First-principles data

formula, space group, system, theory, remark, volume [Å³/atom], observed
Y2Co3RuGe4, P-4m2, -, PET-OMat-S (machine-learned potential), -, 16.5, -
HfZrNi2Si2Ge2, Pmm2, "superlattice, 1/1 stacking", r²SCAN, -, 15.5, -
BiNbO4, Cmc21, -, r2SCAN+rVV10, -, 13.6, BiNbO4 (P-1): volume = 13.55 Å³/atom (diffraction)
Nb5RuSi2, P-4m2, -, PBEsol, -, 15.6, -
Ti6AlSn, P-6m2, 1 + 1 superlattice, PET-MAD-S 1.6 (machine-learned potential), -, 17.4, -
YHf2N3, P-3m1, -, r²SCAN, -, 12.4, -
TaMoRh2, P4/mmm, "superlattice, 2/2 stacking", r²SCAN, -, 15.1, -
TaNbS, P21/m, "superlattice, 2/2 stacking", rVV10, -, 17.9, -
Hf2CuPd, P21/m, 2 + 2 superlattice, PBEsol, -, 17.0, -
BaSr2Mg, P4mm, -, r²SCAN, -, 49.4, -
Hf2CoPt, P21/m, -, MACE-MPA-0 (machine-learned potential), -, 17.4, -
Ni2ZrTi, P-1, "superlattice, 4/4 stacking", PBEsol, -, 14.8, -
CdHgTe2, P3m1, "superlattice, 1/1 stacking", SCAN, -, 34.3, -
Cu3Ag3Sn2, Pmm2, "superlattice, 1/1 stacking", PBEsol, -, 16.1, -
Lu2NiIrAl4, Amm2, "superlattice, 1/1 stacking", MACE-MPA-0 (machine-learned potential), -, 17.6, -
MoS2, R-3m, -, rev-vdW-DF2, -, 17.5, MoS2 (R3m): volume = 17.68 Å³/atom (diffraction)
Ta2Zr2In2AlGa, P4mm, 1 + 1 superlattice, HSE06, -, 19.0, -
CsScTe2, R-3m, -, r²SCAN, -, 36.3, -
Ba2MgZnN, P4/mmm, -, HSE06, -, 27.7, -
GdGa2, P6/mmm, -, PET-OMat-S (machine-learned potential), -, 21.6, volume = 21.30 Å³/atom (diffraction)
HfTiWAl2Ga, Cm, "superlattice, 1/1 stacking", HSE06, -, 16.7, -
Cu2GeSSe2, Cmc21, -, r²SCAN, -, 20.4, -
TiCuAu, P6/mmm, "superlattice, 1/1 stacking", SCAN+rVV10, -, 14.8, -
TiRhCu4, F-43m, -, r²SCAN, -, 12.5, -
Ta2Mo3W3, Pmmn, "superlattice, 2/2 stacking", r²SCAN, -, 16.3, -
CaIrPtSiGe, P21/m, 2 + 2 superlattice, SevenNet-0 (machine-learned potential), -, 18.1, -
Al2Ga2Se3STe2, Cm, 1 + 1 superlattice, HSE06, -, 28.3, -
Ti2AgAu, Pmm2, "superlattice, 1/1 stacking", EAM (force field), -, 17.8, -
Ba2MgCu3Sb2P2, Pm, 2 + 2 superlattice, r²SCAN, doubtful: this method may have relaxed the cell to another structure than the given one, 22.5, -
Cd4CoCu3, P4/mmm, -, PBEsol, -, 15.2, -
Bi4TeSeS, R-3m, "superlattice, 2/2 stacking", rVV10, -, 32.4, -
SrLi2O2, I41/amd, -, HSE06, -, 13.6, -